Computed values

Formula  Space group  System  Theory  Remark  Result  measured
Si5Sn  P3m1  -  PET-OMAD-S (machine-learned potential)  -  cell volume per atom 22.1 A^3/atom  -
Mo3Co3Al2  R32  at 8 GPa  EAM (force field)  without LO-TO splitting  maximum zone-center phonon frequency (no LO-TO splitting) 340 1/cm  -
D03 Mg3La  -  -  vdW-DF-cx  -  cell volume per atom 26.0 A^3/atom  volume = 26.29 Å³/atom (diffraction)
FeIr2Mg3  P4/mmm, No. 123  -  MS2  not the ground state  average DOS within approximately ±0.2 eV of the Fermi level 0.336 states/eV per atom; electron spin polarization in an energy window around EF -13.62 %; largest local magnetic moment (spin contribution) 2.825 μ_B  -
Ti2NbIn  Fm-3m, No. 225  -  WC+SOC  -  average DOS within approximately ±0.2 eV of the Fermi level 0.914 states/eV per atom; mean Fermi speed 3.435 10⁵ m/s  -
PbB2O3F2  P31m  -  r²SCAN+rVV10  -  effective mass of electrons 0.97 mₑ  -
In2MnZnF6  Fm-3m, No. 225  (110) plane strained biaxially by +2%  PBEsol+U  -  largest local magnetic moment (spin contribution) 4.539 μ_B  -
AgF2H  P63/mmc, No. 194  -  GW (G₀W₀@PBE)  -  computed lowest direct bandgap 4.855 eV  -
Y4LaAl5  P4/mmm, No. 123  using the Y4ScAl5 cell parameters  r²SCAN+rVV10  -  computed VBM–CBM gap 0.00 eV  -
NiPt5Fe2  I4/mmm, No. 139  (001) plane strained biaxially by -3.6%  PBEsol+SOC  -  average DOS within approximately ±0.2 eV of the Fermi level 1.069 states/eV per atom; largest local magnetic moment (spin contribution) 3.080 μ_B; largest orbital moment magnitude on any atom 0.081 μ_B  -
Li2InAsS4  I-42m  -  DFT (PBEsol)  -  bulk modulus K 28 GPa  -
MgHf3N4  Pm-3m, No. 221  -  PET-MAD-S 1.6 (machine-learned potential)  -  cell volume per atom 11.3 A^3/atom  -
TiNiB  Cmcm, No. 63  -  hybrid DFT (HSE06)  -  computed VBM–CBM gap 0.00 eV  -
MgGeSe2  P-3m1, No. 164  -  DFT (PBEsol)  -  direction-averaged hole mass mh (harmonic mean) 0.374 mₑ; Voigt–Reuss–Hill shear modulus 36.79 GPa; Hill-averaged Young's modulus 92.72 GPa; elastic tensor component C11 106.8 GPa; elastic tensor component C12 41.87 GPa  -
In3Al2P2As3  R3m, No. 160  (0001) plane strained biaxially by +0.5%  DFT (PBEsol)  without LO-TO splitting  maximum zone-center phonon frequency (no LO-TO splitting) 425 1/cm  -
Ba2InO3Br  P4/nmm, No. 129  -  DFT (PBEsol)  -  cell volume per atom 19.7 A^3/atom  -
spinel zinc gallate  Fd-3m, No. 227  uniaxial [110] strain of +3%  DFT (PBEsol)  -  lowest zone-center optical phonon frequency (negative if imaginary) 120.2 1/cm  -
PbCdSSe  P3m1, No. 156  -  DFT (PBEsol)  -  elastic tensor component C13 36.69 GPa; elastic tensor component C33 75.29 GPa; elastic tensor component C44 14.06 GPa; isotropic Poisson ratio (VRH) 0.351; vL (polycrystal) 3.301 km s⁻¹; polycrystalline transverse sound velocity 1.582 km s⁻¹  -
Y3CuSnS7  P63, No. 173  (0001) plane strained biaxially by +1%  DFT (PBEsol)  -  cell volume per atom 20.5 A^3/atom  -
In2Ga2AlSb5  R3m, No. 160  -  HISS+SOC  -  computed VBM–CBM gap 0.27 eV  -
AgAuCl4 (silver tetrachloroaurate)  C2/c, No. 15  (001) plane strained biaxially by +2%  PET-OMAD-S+D3(BJ) (machine-learned potential)  without LO-TO splitting  maximum zone-center phonon frequency (no LO-TO splitting) 349 1/cm  -
InAlN2  Cm, No. 8  -  DFT (PBEsol)  -  computed lowest direct bandgap 1.182 eV  Al0.5In0.5N (alloy, wurtzite, P63mc): optical gap = 2.56 eV (film, sputtered on sapphire, degenerate n-type 10^20-10^21 cm-3, Burstein-Moss shifted)
CsRbK2OI2  I4mm, No. 107  -  N12  without LO-TO splitting  maximum zone-center phonon frequency (no LO-TO splitting) 271 1/cm  -
SnPbSi  P-3m1, No. 164  -  DFT (PBEsol)  -  lowest zone-center optical phonon frequency (negative if imaginary) 20.26 1/cm  -